Calculated properties

| Crystal | Symmetry | Method | Volume [Å³/atom] | lab value |
|---|---|---|---|---|
| Mg2SeS | I-42d | DFT-r2SCAN | 24.4 | - |
| thiospinel Ni2CoS4 | Fd-3m, cubic | DFT-r2SCAN | 15.3 | - |
| hexagonal Eu(ClO4)3 | P63/m, hexagonal | DFT-r2SCAN | 13.6 | volume 13.31 Å³/atom (diffraction) |
| orthorhombic K2NiAs2 | Cmcm, orthorhombic | r2SCAN+rVV10 | 25.6 | volume 26.32 Å³/atom (diffraction) |
| cubic Ba4Bi3InO12 | Im-3m, cubic | DFT-r2SCAN | 15.9 | - |
| monoclinic TlCr3S5 | C2/m, monoclinic | DFT-r2SCAN | 19.2 | - |
| SrBi2Ta2O9 | Aea2 | DFT-r2SCAN | 13.9 | volume 13.74 Å³/atom (diffraction) |
| Cu3Au-type PdCu3 | - | DFT-r2SCAN | 12.4 | volume 12.56 Å³/atom (diffraction) |
| monoclinic ZrTe5 | Cm, monoclinic | r2SCAN+rVV10 | 32.7 | - |
| tetragonal CdSiN2 | I-42d, tetragonal | DFT-r2SCAN | 11.8 | - |
| PtZn3 | I4/mmm | DFT-r2SCAN | 13.9 | - |
| orthorhombic CuGaTeS | I212121, orthorhombic | DFT-r2SCAN | 22.7 | - |
| monoclinic SrNbF7 | P21/m, monoclinic | DFT-r2SCAN | 13.1 | - |
| triclinic ordered Ga1.5Al0.5O3 | P-1, triclinic | DFT-r2SCAN | 10.2 | - |
| monoclinic La4TiO4Se4 | C2/m, monoclinic | DFT-r2SCAN | 22.1 | - |
| Li6CuB4O10 | P-1 | DFT-r2SCAN | 9.5 | Li6CuB4O10 (P1): volume 9.40 Å³/atom (153 K, diffraction) |
| Mg2AsN3 | Cmc21 | DFT-r2SCAN | 12.0 | - |
| rhombohedral ordered MgSe0.75S0.25 | R3m, rhombohedral | r2SCAN+rVV10 | 25.1 | - |
| cubic double perovskite Ba2BiTaO6 | - | DFT-r2SCAN | 15.9 | - |
| Mg2Ti3O8 | C2/m | DFT-r2SCAN | 10.8 | - |
| UO2Br | Cmcm | r2SCAN+rVV10 | 20.7 | volume 20.63 Å³/atom (diffraction) |
| cubic Ca3LaP3 | P213, cubic | DFT-r2SCAN | 24.7 | - |
| monoclinic BaSiO3 | C2/c, monoclinic | DFT-r2SCAN | 17.1 | - |
| perovskite CaHfS3 | - | DFT-r2SCAN | 21.9 | - |
| tetragonal Na3OsH7 | P42/mnm, tetragonal | DFT-r2SCAN | 10.8 | - |
| monoclinic K2Cd2O3 | P21/c, monoclinic | DFT-r2SCAN | 18.2 | volume 18.24 Å³/atom (diffraction) |
| trigonal Ca2SnBr6 | P-31m, trigonal | r2SCAN+rVV10 | 32.8 | - |
| rhombohedral GeP3 | R-3m, rhombohedral | r2SCAN+rVV10 | 17.8 | volume 17.81 Å³/atom (diffraction) |
| tetragonal BeI2 | I41/acd, tetragonal | r2SCAN+rVV10 | 33.0 | volume 33.01 Å³/atom (diffraction) |
| double perovskite Ba2LuSbO6 | - | DFT-r2SCAN | 14.6 | - |
| Ti4SnO10 | P-1 | DFT-r2SCAN | 10.8 | - |
| tetragonal EuZnAsF | P4/nmm, tetragonal | DFT-r2SCAN | 18.6 | - |